- SrAuIn [No. 62], +2.25% biaxial strain in (001), no Poisson relaxation: r²SCAN avg. NN distance r_NN 3.031 angstrom, minimum distance from Sr to its nearest neighbors 3.278 angstrom, maximum distance from Sr to its first-shell neighbors 4.090 angstrom
- Ba2PbWO6 [No. 12], lattice fixed to that of Ba2CaWO6: GGA-PBEsol avg. NN distance r_NN 2.073 angstrom, mean bond length between the Pb site and its 6 nearest neighbours 2.378 angstrom
- rutile vanadium dioxide, shear strain of +2.25% between the [110] and [001] directions: r²SCAN avg. NN distance r_NN 1.907 angstrom, minimum distance from O to its nearest neighbors 1.900 angstrom, maximum distance from O to its first-shell neighbors 1.930 angstrom
- PuI3, sheet: GGA-PBEsol avg. NN distance r_NN 3.115 angstrom, vertical distance between the top and bottom atoms 4.839 angstrom, a-axis length 4.145 angstrom, lattice constant b 9.732 angstrom, average distance from the I site to its first coordination shell 3.505 angstrom
- Sb4S3 [No. 166], +2% biaxial strain in (0001), no Poisson relaxation: r2SCAN+rVV10 avg. NN distance r_NN 2.792 angstrom, minimum distance from S to its nearest neighbors 2.723 angstrom, maximum distance from S to its first-shell neighbors 2.921 angstrom
- CrCl6 [P-31m], on the lattice of MoCl6: r2SCAN+D3(BJ) avg. NN distance r_NN 2.267 angstrom, mean bond length between the Cr site and its 6 nearest neighbours 2.267 angstrom
- LiHSe [P-1], on the lattice of InHSe: rev-vdW-DF2 avg. NN distance r_NN 1.810 angstrom, mean bond length between the Li site and its 4 nearest neighbours 2.426 angstrom
- SrBi2O6 [No. 162], uniaxial [11-20] strain of +3%, laterally clamped: r²SCAN avg. NN distance r_NN 2.178 angstrom, minimum distance from O to its nearest neighbors 2.126 angstrom, maximum distance from O to its first-shell neighbors 2.146 angstrom
- Mo2GeSe6 [No. 12], lattice fixed to that of Mo2PtSe6: r2SCAN+rVV10 avg. NN distance r_NN 2.524 angstrom, mean bond length between the Ge site and its 6 nearest neighbours 2.534 angstrom
- SrCu2O2 [No. 141]: GGA-PBEsol avg. NN distance r_NN 1.953 angstrom, a-axis length 5.419 angstrom, mean bond length between the Sr site and its 6 nearest neighbours 2.618 angstrom [experiment: a = 5.48, c = 9.82 Å]
- CeAu2Si2 [I4/mmm], on the lattice of CeCu2Si2: GGA-PBEsol avg. NN distance r_NN 2.444 angstrom, mean bond length between the Au site and its 4 nearest neighbours 2.425 angstrom
- TaSb [P213], on the lattice of ScSb: GGA-PBEsol avg. NN distance r_NN 2.855 angstrom, mean bond length between the Ta site and its 13 nearest neighbours 3.242 angstrom
- C5H9NO6S [No. 2], uniaxial [001] strain of +3%, laterally clamped: HSE06+D3 avg. NN distance r_NN 1.135 angstrom, minimum distance from H to its nearest neighbors 1.012 angstrom, maximum distance from H to its first-shell neighbors 1.338 angstrom
- Zr4PbC2Se [No. 187], lattice fixed to that of Zr4SnC2Se: r²SCAN avg. NN distance r_NN 2.479 angstrom, mean bond length between the Pb site and its 12 nearest neighbours 3.291 angstrom
- MgLa2Zn3 [P4/mmm], +4.5% shear strain between [110] and [001]: r²SCAN avg. NN distance r_NN 2.993 angstrom, minimum distance from Mg to its nearest neighbors 2.827 angstrom, maximum distance from Mg to its first-shell neighbors 2.952 angstrom
- Sn3S4Se2, isolated sheet, in-plane ε_xx = ε_yy = +3%: r²SCAN avg. NN distance r_NN 2.627 angstrom, vertical distance between the top and bottom atoms 3.159 angstrom, minimum distance from Sn to its nearest neighbors 2.584 angstrom, maximum distance from Sn to its first-shell neighbors 2.738 angstrom